* ordered AlP0.6As0.4 (Imm2), (100) surface plane, thickness t = 7.9 Å: HSE06@PBE VBM depth below vacuum 6.1 eV
* PdRuGeSi (P2_1), (100) surface plane, thickness t = 14.4 Å: DFT (LDA) electron work function 4.6 eV
* BiSb3Se2Te4 (Cm), (010) surface, 6.3 Å film: DFT-PBE average nearest-neighbor distance ⟨d_NN⟩ 2.760 Å, separation of the film's two opposite outermost atomic planes 7.761 Å, shortest interatomic distance 2.484 Å
* Zn3SeTe2 (I-4m2), Sb substituting for Te, 1 in 10: r2SCAN+D4 (remark: doubtful: the moment doesn't fit the electron count, so bands are partly filled on this k-mesh) total spin magnetic moment of the cell 0.832 μ_B, largest local spin magnetic moment μ_spin 0.096 μ_B
* Pd, (001) surface plane, thickness t = 5.9 Å: PET-OMat-S (machine-learned potential) surface energy γ 1.5 J/m2 [expt.: Pd (fcc, Fm-3m): mean surface energy 2.1 J/m²]
* Al2Cu (Cmcm), (010) surface, 11.7 Å film: PBE+D3 (remark: doubtful) density of states within about 0.2 eV of the Fermi energy 0.382 states/eV per atom
* MgTe (P6_3mc), (10-10) surface plane, thickness t = 8.0 Å: DFT-PBE average nearest-neighbor distance ⟨d_NN⟩ 2.765 Å, separation of the film's two opposite outermost atomic planes 7.353 Å, shortest interatomic distance 2.691 Å
* Al2BP3 (I-4m2), neutral P interstitial, 30-atom cell: DFT-PBE total spin magnetic moment of the cell 1 μ_B, largest local spin magnetic moment μ_spin 0.599 μ_B
* GaIn2As3, (11-20)-oriented film, ~11 Å thick ({110} of the parent cubic lattice), outermost As replaced by P: DFT-PBE average nearest-neighbor distance ⟨d_NN⟩ 2.533 Å, distance between the outermost atomic planes 9.003 Å, distance from a substituted site to the nearest host atom in the film 2.360 Å
* Si2CGe (Pmm2): DFT-PBEsol density of states within about 0.4 eV of the Fermi energy 0.136 states/eV per atom
* V2AlC MAX phase (P63/mmc): DFT-PBEsol enthalpy of formation -0.6 eV per atom [expt.: formation enthalpy -0.488 eV per atom (give or take 0.037, at 298 K, from a reaction's equilibrium temperature)]
* wurtzite GeC (P6_3mc), (10-10) surface plane, 16.9 Å thick hydrogen-passivated film: DFT-PBE electron affinity χ 1.9 eV
* GeBiSbTe4 (R3m), 2D sheet, 1-layer slab: rev-vdW-DF2 cleavage energy 0.3 J/m2
* alpha-quartz GeO2 (P3121), (0001) surface, 7.6 Å film: revTPSS electron affinity χ 5.2 eV
* Cu, (001) surface plane, thickness t = 7.1 Å: DFT (LDA) density of states within about 0.2 eV of the Fermi energy 0.352 states/eV per atom
* GaRu3 (P6_3/mmc), (0001) surface plane, thickness t = 6.5 Å: optB88-vdW electron work function 5.1 eV
* SnZr3Si4S2O14 (Pm): DFT-PBE computed VBM–CBM gap 1.7 eV
* ordered NiGe0.5Si0.5 (Pmn2_1), (010) surface plane, thickness t = 16.0 Å: DFT (LDA) density of states within about 0.2 eV of the Fermi energy 0.460 states/eV per atom
* alpha-cristobalite SiO2, neutral Cu in an interstitial position, oxygen-rich, 24 atoms/cell: revPBE (remark: doubtful: it includes the strain energy of another functional's geometry) E_f 4.0 eV
* molybdomenite (PbSeO3), (001) surface plane, thickness t = 6.4 Å: DFT-PBE average nearest-neighbor distance ⟨d_NN⟩ 1.877 Å, separation of the film's two opposite outermost atomic planes 4.652 Å, shortest interatomic distance 1.676 Å
* ZnCd2SeTe2 (P3m1), As-for-Se substitution, on 1 of 4 sublattice sites: DFT-PBEsol substitution energy E_sub 1.7 eV
* YAlO3 (P3m1): DFT-PBE (remark: doubtful: it includes the strain energy of another functional's geometry) enthalpy of formation -3.0 eV per atom [expt.: YAlO3 (perovskite, Pnma): formation enthalpy -1813.4 kJ/mol, or -3.7589 eV/atom (298 K)]
* Ti2CN (R-3m), (11-20) surface plane, thickness t = 4.5 Å: DFT (LDA) electron work function 4.2 eV
* Hf3S4Se2, Br substituting for S (site 1 of 2) in a sheet, 8.33% Br: DFT-PBEsol distance between the outermost atomic planes 3.259 Å, mean dopant-site bond length (CN = 3) 2.803 Å, per-atom area change ΔA/A_0 -0.017 %
* SnSiO4 (P-421m): DFT-r2SCAN computed largest E_g near the Fermi energy 2.861 eV, computed HOMO-LUMO gap 2.861 eV
* marcasite-type FeSe2 (Pnnm), Ir substituting for Fe, 1 in 8: DFT-PBEsol substitution energy E_sub 0.6 eV
* Ge2Si (Cmcm), (001) surface plane, 16.4 Å thick hydrogen-passivated film: DFT-PBE surface formation energy with respect to the bulk and H2 molecules 0.243 J/m2
* Co3Mn3Ge2 (Amm2), Zn-for-Ge substitution (site 2 of 2), 25% Zn doping: DFT-PBEsol density of states within about 0.4 eV of the Fermi energy 1.188 states/eV per atom, spin polarization around the Fermi energy -16.56 %, total spin magnetic moment of the cell 18.51 μ_B, largest local spin magnetic moment μ_spin 1.987 μ_B
* B27-TiB, (001) surface plane, thickness t = 9.1 Å: DFT-r2SCAN (remark: doubtful: it includes the strain energy of another functional's geometry) surface energy γ 3.3 J/m2
* C54 TiGe2, neutral O in an interstitial position, germanium-rich, 36 atoms/cell: DFT-PBEsol E_f -0.7 eV
* AgMg2 (I4/mmm): SevenNet-0 (machine-learned potential) enthalpy of formation -0.2 eV per atom
* CaB6 (Pm-3m), (110) surface plane, thickness t = 5.9 Å: DFT-PBE surface energy γ 2.9 J/m2